Calculated properties

| Formula | Symmetry | Case | Method | Remark | Average volume per atom [Å3/atom] | measured |
|---|---|---|---|---|---|---|
| Sn3Ge12Pb | P3m1 | - | optPBE-vdW | - | 28 | - |
| Hg2 O4 S1 | P2/c, #13 | +2.4% biaxial strain parallel to (001) | rev-vdW-DF2 | - | 17 | unstrained Hg2 O4 S1 (P2/c): volume = 16.59 Å³/atom (295 K, diffraction) |
| Al1 Au1 | Cmcm, #63 | - | PBEsol | - | 17 | - |
| Cs₂NaScCl₆ double perovskite | Fm3̄m, #225 | -2% biaxial strain parallel to (001) | rSCAN | - | 28 | - |
| Al1 P1 Se1 Zn1 | R3m, #160 | - | PBEsol | - | 21 | - |
| CdSe | P63/mmc | - | r²SCAN | - | 23 | CdSe (P63mc): volume = 28.05 Å³/atom (diffraction) |
| Co5 Ir1 | P6̄2m, #189 | - | r2SCAN+rVV10 | - | 11 | - |
| Br4 Nb1 O1 Tl1 | C2, #5 | -0.8% biaxial strain parallel to (010) | r2SCAN+rVV10 | - | 27 | - |
| Ir1 Mn3 | P6₃/mmc, #194 | under an applied pressure of 2 GPa | r²SCAN | - | 11 | - |
| Fe1 Mo3 | Pm3̄n, #223 | - | HISS | - | 15 | - |
| Mo4IrPt2Ni | Amm2 | - | r²SCAN | - | 15 | - |
| In7 Te1 | Fm3̄m, #225 | +0.8% uniaxial deformation along [111] | r²SCAN | doubtful: the k-mesh, or the interpolation on it, may be too coarse | 28 | - |
| Al4 Ga1 N2 P3 | I4̄m2, #119 | +1% uniaxial deformation along [001] | PET-OMAD-S (machine-learned potential) | - | 16 | - |
| As2 Cs1 K1 Sn2 | P3m1, #156 | - | PBEsol | - | 33 | - |
| SrLa2Cu3Ag3 | P-62m | +0.8% uniaxial strain along [11-20] | PBEsol | - | 22 | - |
| Cu8 Ta1 | I4/mmm, #139 | - | r²SCAN | - | 12 | - |
| HgI | I4/mmm | - | HSE06+D3 | - | 37 | volume = 35.39 Å³/atom (diffraction) |
| Al1 W3 | Immm, #71 | - | EAM (force field) | - | 17 | - |
| As1 Co1 Cu1 | F4̄3m, #216 | - | r²SCAN | - | 14 | - |
| As4 Ga4 Hg1 Se1 | R3m, #160 | +3.6% uniaxial deformation along [11̄00] | r²SCAN | - | 24 | - |
| ScZr4In | Cmmm | - | HSE12s+SOC | - | 23 | - |
| Hg1 Pb3 Sn2 Te6 | C2/m, #12 | - | vdW-DF2 | - | 38 | - |
| SnReS4 | C2/m | at 4 GPa | r2SCAN+rVV10 | - | 19 | - |
| Cu1 Rh1 Zn4 | C2/m, #12 | - | PET-OMAD-S (machine-learned potential) | - | 13 | - |
| Hf2Cu2PbSiAs2 | P-4m2 | - | r²SCAN | - | 17 | - |
| LiRhSi2 | P4/nmm | - | HSE06 | - | 14 | - |
| Se4 Te2 Ti3 | C2/m, #12 | - | rev-vdW-DF2 | - | 23 | - |
| Nb5 Ta2 | I4/mmm, #139 | -1% biaxial strain parallel to (001) | r²SCAN | - | 18 | - |
| Ag1 Nb1 | P4/nmm, #129 | - | r²SCAN | - | 18 | - |
| YGa | Cmcm | - | HSE06 | - | 24 | volume = 23.79 Å³/atom (diffraction) |
| I1 La1 Ni1 O6 | P312, #149 | - | HISS | - | 13 | - |
| Ga1 Hf4 N2 Zn1 | P6̄m2, #187 | +2% uniaxial deformation along [112̄0] | PET-OMAD-S (machine-learned potential) | - | 15 | - |